{"compound": "hexagonal SrRh6SbAs3", "space_group": "P-6m2", "system": "neutral Sr self-interstitial (Sr_i), 33-atom cell, from the pure elements", "method": "DFT (PBEsol)", "formation energy E_f [eV]": 5.94}
{"compound": "tetragonal Sc2ZrIn", "space_group": "I4/mmm", "system": "(100) facet, 6.6 Å film", "method": "DFT (LDA)", "work function φ [eV]": 3.61}
{"compound": "monoclinic AuSn2", "space_group": "C2/c", "system": "(001) facet, 8.6 Å film", "method": "HISS", "work function φ [eV]": 4.61}
{"compound": "tetragonal UNI", "space_group": "P4/nmm", "method": "rVV10", "a [Å]": 3.947, "unit-cell parameter c [Å]": 9.428, "crystal density [g/cc]": 8.569, "mean distance to the closest neighbouring atom [Å]": 2.669, "average spacing between neighboring layers [Å]": 9.428, "observed": "a = 3.99, c = 9.2 Å"}
{"compound": "trigonal In2Au2Sn", "space_group": "P-3m1", "system": "(10-11) facet, 10.1 Å film", "method": "hybrid DFT (HSE06)", "calculated electronic band gap [eV]": 0.00}
{"compound": "tetragonal Ta4Ru3Al", "space_group": "P4/mmm", "system": "(110) facet, 8.5 Å film", "method": "DFT (r2SCAN)", "mean distance to the closest neighbouring atom [Å]": 2.620, "film thickness measured between the outermost atomic centers [Å]": 6.938, "separation of the closest pair of atoms [Å]": 2.493}
{"compound": "monoclinic IrSnSe4", "space_group": "C2/m", "system": "freestanding sheet, 2 layers", "method": "r2SCAN+D3(BJ)", "DOS within ~0.2 eV of EF [states/eV per atom]": 0.613}
{"compound": "Li2ZnSi", "space_group": "F-43m", "system": "(110) surface, 4.2 Å film", "method": "optPBE-vdW", "remark": "doubtful: it includes the strain energy of another functional's geometry", "specific surface energy [J/m2]": 0.73}
{"compound": "trigonal Mg2CdHgSe4", "space_group": "P3m1", "method": "DFT (PBEsol)", "harmonic mean of the directional hole effective masses [m_e]": 0.185, "Voigt–Reuss–Hill shear modulus [GPa]": 14.29, "E_Hill [GPa]": 39.08, "elastic constant C11 [GPa]": 70.34, "elastic constant C12 [GPa]": 42.88}
{"compound": "tetragonal Sc4AuGa3", "space_group": "P4/mmm", "system": "(110) facet, 4.7 Å film", "method": "SevenNet-l3i5 (machine-learned potential)", "specific surface energy [J/m2]": 0.88}
{"compound": "monoclinic Mg5Rh6Bi", "space_group": "C2/m", "system": "neutral Mg-on-Rh antisite (Mg_Rh) (8-fold site), 36-atom cell, from the pure elements", "method": "vdW-DF-C09", "remark": "doubtful: it includes the strain energy of another functional's geometry", "formation energy E_f [eV]": 0.45}
{"compound": "trigonal TiHfTaSe6", "space_group": "P3m1", "system": "neutral Se monovacancy (V_Se) (site 4 of 6), 36-atom cell, from the pure elements", "method": "HSE06+D3(BJ)", "remark": "doubtful: it includes the strain energy of another functional's geometry", "formation energy E_f [eV]": 2.67}
{"compound": "orthorhombic NbMoPt2Al4", "space_group": "Pmm2", "system": "neutral Pt monovacancy (V_Pt) (next to 6 Al, 2 Mo, 2 Nb and 2 Pt), 32-atom cell, from the pure elements", "method": "DFT (PBEsol)", "formation energy E_f [eV]": 1.73}
{"compound": "tetragonal Hf4NiSi", "space_group": "P4/mcc", "system": "(101) facet, 6.0 Å film", "method": "DFT (PBEsol)", "DOS within ~0.2 eV of EF [states/eV per atom]": 1.082}
{"compound": "RbCdInI5Br", "space_group": "P1", "method": "MACE-MPA-0+D3(BJ) (machine-learned potential)", "remark": "doubtful: it relaxed to a cell whose proportions differ from the given one's by over 8%", "polycrystalline transverse sound velocity [km s⁻¹]": 0.977, "Debye temperature ΘD from the average sound velocity [K]": 95.23}
{"compound": "tetragonal NpAsS", "space_group": "P4/nmm", "system": "(100) facet, 3.8 Å film", "method": "PBEsol+D3(BJ)", "DOS within ~0.2 eV of EF [states/eV per atom]": 2.582, "spin polarisation near the Fermi level [%]": 96.42, "largest local spin magnetic moment μ_spin [μB]": 3.321}
{"compound": "orthorhombic SrAu2SiSe4", "space_group": "I222", "system": "(100) facet, 6.6 Å film", "method": "hybrid DFT (HSE06)", "ionisation energy [eV]": 6.22}
{"compound": "monoclinic CsKSnF6", "space_group": "C2", "method": "hybrid DFT (HSE06)", "calculated electronic band gap [eV]": 7.78}
{"compound": "tetragonal SrRh2Sn2", "space_group": "I4/mmm", "system": "(100) facet, 6.6 Å film", "method": "PBEsol+DMFT", "max. long-lived d moment (PM state) [μB]": 0.058, "maximum short-time (τ = 0) d-shell moment [μB]": 1.148, "quasiparticle mass enhancement factor m*/mb": 1.074}
{"compound": "Cu2SiS3", "space_group": "Cmc21", "system": "In substituting for Si, 1 in 6", "method": "DFT (LDA)", "substitution energy [eV]": 0.79}
{"compound": "hexagonal PtZn2Al", "space_group": "P63/mmc", "system": "Sn replacing Al (Sn_Al), 1 in 8", "method": "hybrid DFT (HSE06)", "substitution energy [eV]": 1.20}
{"compound": "rhombohedral Pt7Ag6", "space_group": "R-3m", "method": "PET-OMat-S (machine-learned potential)", "bulk modulus [GPa]": 142}
{"compound": "monoclinic Ba3MoO6", "space_group": "C2/m", "system": "Sr replacing Ba (Sr_Ba) (6-fold site), 1 in 12", "method": "hybrid DFT (HSE06)", "calculated largest Eg near the Fermi energy [eV]": 3.356, "calculated E_LUMO − E_HOMO [eV]": 3.356}
{"compound": "tetragonal Zr2Nb2CN", "space_group": "P4mm", "system": "neutral C-on-N antisite (C_N), 24-atom cell", "method": "hybrid DFT (HSE06)", "DOS within ~0.4 eV of EF [states/eV per atom]": 0.455}